## orthorhombic KAlSb4 in Pnma, temperature: 300
Boltzmann equation in r2SCAN+rVV10 results
average κL at 300 K (BTE, r2SCAN): 1.59 W m⁻¹ K⁻¹
lattice thermal conductivity along the least conductive direction at 300 K (BTE, r2SCAN): 0.79 W m⁻¹ K⁻¹
ratio of maximum to minimum directional lattice thermal conductivity at 300 K from the Boltzmann transport equation with the r2SCAN functional: 4.03
average relative linewidth ⟨Γ/ω⟩ at 300 K from the r2SCAN phonon Boltzmann equation: 1.50 %
r2SCAN BTE coherent share of κ_lat at 300 K: 5.02 %

## orthorhombic Cs3VTe3S in Pnma, temperature: 300
Boltzmann equation in r2SCAN+rVV10 results
average κL at 300 K (BTE, r2SCAN): 0.20 W m⁻¹ K⁻¹
lattice thermal conductivity along the least conductive direction at 300 K (BTE, r2SCAN): 0.19 W m⁻¹ K⁻¹
ratio of maximum to minimum directional lattice thermal conductivity at 300 K from the Boltzmann transport equation with the r2SCAN functional: 1.11
mean fractional phonon linewidth ⟨Γ/ω⟩ at T = 300 K from vdW-corrected r²SCAN: 7.2 %
relative coherence contribution to the lattice thermal conductivity at 300 K (dispersion-corrected r2SCAN): 55 %

## beta-B2O3 in Cmc21, temperature: 300
Boltzmann equation in r2SCAN results
average κL at 300 K (BTE, r2SCAN): 109.70 W m⁻¹ K⁻¹
lattice thermal conductivity along the least conductive direction at 300 K (BTE, r2SCAN): 98.41 W m⁻¹ K⁻¹
ratio of maximum to minimum directional lattice thermal conductivity at 300 K from the Boltzmann transport equation with the r2SCAN functional: 1.19
average relative linewidth ⟨Γ/ω⟩ at 300 K from the r2SCAN phonon Boltzmann equation: 0.35 %
r2SCAN BTE coherent share of κ_lat at 300 K: 0.27 %
lab value: B2O3 (amorphous): thermal conductivity = 0.58 W/(m K) (300 K)

## Zn2AuInTe4 in I-42m, temperature: 300
Boltzmann equation in r2SCAN results
average κL at 300 K (BTE, r2SCAN): 1.03 W m⁻¹ K⁻¹
lattice thermal conductivity along the least conductive direction at 300 K (BTE, r2SCAN): 0.82 W m⁻¹ K⁻¹
ratio of maximum to minimum directional lattice thermal conductivity at 300 K from the Boltzmann transport equation with the r2SCAN functional: 1.38
average relative linewidth ⟨Γ/ω⟩ at 300 K from the r2SCAN phonon Boltzmann equation: 4.46 %
r2SCAN BTE coherent share of κ_lat at 300 K: 9.26 %

## monoclinic SrLa2C6 in P2_1/c, temperature: 300
Boltzmann equation in r2SCAN results
average κL at 300 K (BTE, r2SCAN): 3.21 W m⁻¹ K⁻¹
lattice thermal conductivity along the least conductive direction at 300 K (BTE, r2SCAN): 2.50 W m⁻¹ K⁻¹
ratio of maximum to minimum directional lattice thermal conductivity at 300 K from the Boltzmann transport equation with the r2SCAN functional: 1.47
average relative linewidth ⟨Γ/ω⟩ at 300 K from the r2SCAN phonon Boltzmann equation: 2.64 %
r2SCAN BTE coherent share of κ_lat at 300 K: 6.96 %

## tetragonal BaPt2S3 in P4_12_12, temperature: 300
Boltzmann equation in r2SCAN results
average κL at 300 K (BTE, r2SCAN): 1.45 W m⁻¹ K⁻¹
lattice thermal conductivity along the least conductive direction at 300 K (BTE, r2SCAN): 1.26 W m⁻¹ K⁻¹
ratio of maximum to minimum directional lattice thermal conductivity at 300 K from the Boltzmann transport equation with the r2SCAN functional: 1.22
mean relative phonon linewidth at 300 K (r2SCAN): 2.9 %
relative coherence contribution to the lattice thermal conductivity at 300 K (r2SCAN): 17 %

## rhombohedral CaTiTa3V2Co2Ru4Sb7 in R3m, temperature: 300
Boltzmann equation in r2SCAN results
average κL at 300 K (BTE, r2SCAN): 6.89 W m⁻¹ K⁻¹
lattice thermal conductivity along the least conductive direction at 300 K (BTE, r2SCAN): 2.76 W m⁻¹ K⁻¹
ratio of maximum to minimum directional lattice thermal conductivity at 300 K from the Boltzmann transport equation with the r2SCAN functional: 3.24
average relative linewidth ⟨Γ/ω⟩ at 300 K from the r2SCAN phonon Boltzmann equation: 0.62 %
r2SCAN BTE coherent share of κ_lat at 300 K: 2.62 %

## AlRhO3 in R3c, temperature: 300
Boltzmann equation in r2SCAN results
average κL at 300 K (BTE, r2SCAN): 36.47 W m⁻¹ K⁻¹
lowest directional κL at 300 K (r2SCAN): 35.5 W m⁻¹ K⁻¹
ratio of maximum to minimum directional lattice thermal conductivity at 300 K from the Boltzmann transport equation with the r2SCAN functional: 1.09
average relative linewidth ⟨Γ/ω⟩ at 300 K from the r2SCAN phonon Boltzmann equation: 0.60 %
r2SCAN BTE coherent share of κ_lat at 300 K: 0.58 %

## Rb2MgSnTe4 in I-42m, temperature: 300
Boltzmann equation in r2SCAN+rVV10 results
average κL at 300 K (BTE, r2SCAN): 1.21 W m⁻¹ K⁻¹
lattice thermal conductivity along the least conductive direction at 300 K (BTE, r2SCAN): 0.91 W m⁻¹ K⁻¹
ratio of maximum to minimum directional lattice thermal conductivity at 300 K from the Boltzmann transport equation with the r2SCAN functional: 1.98
mean fractional phonon linewidth ⟨Γ/ω⟩ at T = 300 K from vdW-corrected r²SCAN: 1.8 %
relative coherence contribution to the lattice thermal conductivity at 300 K (dispersion-corrected r2SCAN): 5.00 %

## monoclinic RbAgIn2Te4 in C2/c, temperature: 300
Boltzmann equation in r2SCAN results
average κL at 300 K (BTE, r2SCAN): 0.34 W m⁻¹ K⁻¹
lattice thermal conductivity along the least conductive direction at 300 K (BTE, r2SCAN): 0.21 W m⁻¹ K⁻¹
ratio of maximum to minimum directional lattice thermal conductivity at 300 K from the Boltzmann transport equation with the r2SCAN functional: 1.98
mean relative phonon linewidth at 300 K (r2SCAN): 4.2 %
relative coherence contribution to the lattice thermal conductivity at 300 K (r2SCAN): 42 %

## rhombohedral Al4B6O15 in R3, temperature: 300
Boltzmann equation in r2SCAN results
average κL at 300 K (BTE, r2SCAN): 14.89 W m⁻¹ K⁻¹
lattice thermal conductivity along the least conductive direction at 300 K (BTE, r2SCAN): 10.84 W m⁻¹ K⁻¹
ratio of maximum to minimum directional lattice thermal conductivity at 300 K from the Boltzmann transport equation with the r2SCAN functional: 2.12
average relative linewidth ⟨Γ/ω⟩ at 300 K from the r2SCAN phonon Boltzmann equation: 0.82 %
r2SCAN BTE coherent share of κ_lat at 300 K: 3.28 %

## kyanite (Al2SiO5), temperature: 300
Boltzmann equation in r2SCAN results
average κL at 300 K (BTE, r2SCAN): 23.33 W m⁻¹ K⁻¹
lowest directional κL at 300 K (r2SCAN): 21.2 W m⁻¹ K⁻¹
ratio of maximum to minimum directional lattice thermal conductivity at 300 K from the Boltzmann transport equation with the r2SCAN functional: 1.26
average relative linewidth ⟨Γ/ω⟩ at 300 K from the r2SCAN phonon Boltzmann equation: 0.76 %
r2SCAN BTE coherent share of κ_lat at 300 K: 3.60 %
lab value: thermal conductivity = 12.3 W/(m K) (polycrystal, 308 K, steady-state)